Calculated properties

At the DFT-PBEsol level, α-MoB₂ (P6/mmm, no. 191) shows a volume of 8.6 Å³/atom. In experiments on MoB2 (P6/mmm), the volume is 8.36 Å³/atom (diffraction).
At the DFT-PBEsol level, ordered Ta₀.₂₅Nb₀.₇₅C (Pm3̄m, no. 221) shows an energy of formation of -0.65 eV/atom.
At the DFT-PBEsol level, NaAg3Cl4 (Pm-3m) shows a transverse speed of sound in a polycrystal of 1.485 km/s and an elastic Debye temperature of 183.0 K.
According to DFT-PBEsol, ScAlN2 (R3m) (+0.8% uniaxial strain along [1-100]) has a shear modulus (Hill average) of 57.02 GPa, a Young's modulus (Hill average) of 153.3 GPa, an energy relative to the unstrained cell of 0.455 meV/atom, a uniaxial stress, positive in tension of 1.578 GPa and a Poisson's ratio (Hill average) of 0.344.
At the PET-MAD-S 1.6 (machine-learned potential) level, zinc-blende InP (F4̄3m, no. 216) (-1% uniaxial strain along [111]) shows an energy relative to the unstrained cell of 0.767 meV/atom and a uniaxial stress, positive in tension of -0.984 GPa.
According to MS2, C2 Si1 Ti1 (P3m1, no. 156) has a hole mass (harmonic mean over directions) of 0.418 m_e.
According to DFT-PBE, zinc-blende BeS (F-43m) (-1.5% uniaxial strain along [111]) has a volume of 14.4 Å³/atom.
According to DFT-PBEsol, B1 Si1 W2 (P6̄m2, no. 187) (on the lattice of W2CSi) has a resistivity times mean free path, ρλ (in the basal plane) of 11.12 10⁻¹⁶ Ω m² and a resistivity times mean free path, ρλ (along c) of 5.767 10⁻¹⁶ Ω m².